Simulation summary

Q: What does PET-MAD-S 1.6 (machine-learned potential) give for Ga4Al2As5Sb (space group Pm)?
A: The V/N is 24 Å3/atom.

Q: What does CHGNet 0.3.0 (machine-learned potential) give for MnCoFe6 (space group Pmm2) (at 16 GPa)?
A: The V/N is 10 Å3/atom.

Q: What does GGA-PBE give for InN (+0.75% biaxial strain in the (10-10) plane)?
A: The V/N is 16 Å3/atom.
Experimentally, unstrained InN (P63mc) has a volume of 15.39 Å³/atom (diffraction).

Task: estimate the GGA-PBE result for rock-salt HfN (space group Fm-3m) (at 20 GPa).
Answer: V/N 11 Å3/atom
Measurements on HfN (Fm-3m) at ambient pressure find a volume of 11.53 Å³/atom (diffraction).

Task: estimate the r²SCAN result for thiospinel CoNi2S4 (space group Fd-3m).
Answer: V/N 14 Å3/atom

Task: estimate the SevenNet-0 (machine-learned potential) result for TiVO3 (space group R3c).
Answer: V/N 11 Å3/atom

Q: What does SevenNet-0 (machine-learned potential) give for AgNaBeF4 (space group P63)?
A: The V/N is 14 Å3/atom.

Q: What does PET-MAD-S 1.6 (machine-learned potential) give for HfNb3N4 (space group R-3m)?
A: The V/N is 11 Å3/atom.

Task: estimate the r²SCAN result for Al3NP2 (space group P3m1).
Answer: V/N 17 Å3/atom

Q: What does rVV10 give for Ge2Ga2O5 (space group P-3m1)?
A: The V/N is 12 Å3/atom.

Q: What does LDA give for CsCl-type CoSi (space group Pm-3m)?
A: The V/N is 10 Å3/atom.

Q: What does GGA-PBE give for Ta5WC6 (space group Cmmm)?
A: The V/N is 11 Å3/atom.

Q: What does MACE-MPA-0 (machine-learned potential) give for RhCu (space group P3m1)?
A: The V/N is 13 Å3/atom.

Task: estimate the MACE-MPA-0 (machine-learned potential) result for Au3AgSn4 (space group Pmma).
Answer: V/N 24 Å3/atom

Task: estimate the PET-OMat-S (machine-learned potential) result for LiHfAu2 (space group Fm-3m) (at 2 GPa).
Answer: V/N 17 Å3/atom

Q: What does rev-vdW-DF2 give for PdAl2 (space group Fm-3m)?
A: The V/N is 17 Å3/atom.

Task: estimate the PET-OMat-S (machine-learned potential) result for TiNi2Cu (space group Fm-3m).
Answer: V/N 12 Å3/atom

Q: What does MACE-MPA-0+D3(BJ) (machine-learned potential) give for BiIn3SeTe5 (space group Cm)?
A: The V/N is 30 Å3/atom.

Task: estimate the GGA-PBEsol result for LiSnN (space group P63mc).
Answer: V/N 15 Å3/atom

Q: What does GGA-PBE give for alpha-CsCrCl3 (space group P63/mmc) (spins alternating (0001) planes)?
A: The V/N is 29 Å3/atom.
In the lab, CsCrCl3 (P63mc) shows a volume of 28.38 Å³/atom (diffraction).

Q: What does GGA-PBE give for Cr3Si (space group Fm-3m) (remark: doubtful)?
A: The V/N is 12 Å3/atom.
As measured, Cr3Si (Pm-3n) has a volume of 11.81 Å³/atom (diffraction).

Task: estimate the GGA-PBEsol result for B1 AgF.
Answer: V/N 15 Å3/atom
As measured, it has a volume of 14.89 Å³/atom (diffraction).

Task: estimate the PET-MAD-S 1.6 (machine-learned potential) result for Ta4WC5 (space group R-3m).
Answer: V/N 11 Å3/atom

Q: What does PBE+D3(BJ) give for InTe (space group P63/mmc)?
A: The V/N is 30 Å3/atom.
Experimentally, InTe (Fm-3m) has a volume of 29.22 Å³/atom (diffraction).

Task: estimate the LDA result for Ta2Nb2VMoN6 (space group P-6).
Answer: V/N 11 Å3/atom

Task: estimate the LDA result for Zn2SnGeO6 (space group R3) (+1.2% biaxial strain in the (0001) plane).
Answer: V/N 10 Å3/atom

Task: estimate the LDA result for ordered In0.8Ga0.2P (space group Cm) (+3% biaxial strain in the (010) plane).
Answer: V/N 25 Å3/atom

Q: What does MACE-MPA-0 (machine-learned potential) give for Mg2SSe (space group P-4m2)?
A: The V/N is 25 Å3/atom.

Task: estimate the r²SCAN result for KO3Br (space group R3m).
Answer: V/N 17 Å3/atom
When it is measured, the volume is 16.95 Å³/atom (diffraction).

Q: What does PET-OMat-S (machine-learned potential) give for In2VCS (space group P-6m2)?
A: The V/N is 19 Å3/atom.

Q: What does GGA-PBE give for Ti3CrGaAl11 (space group P4mm)?
A: The V/N is 16 Å3/atom.

Task: estimate the LDA result for CsPbBr2Cl (space group P4/mmm) (+1% biaxial strain in the (110) plane).
Answer: V/N 37 Å3/atom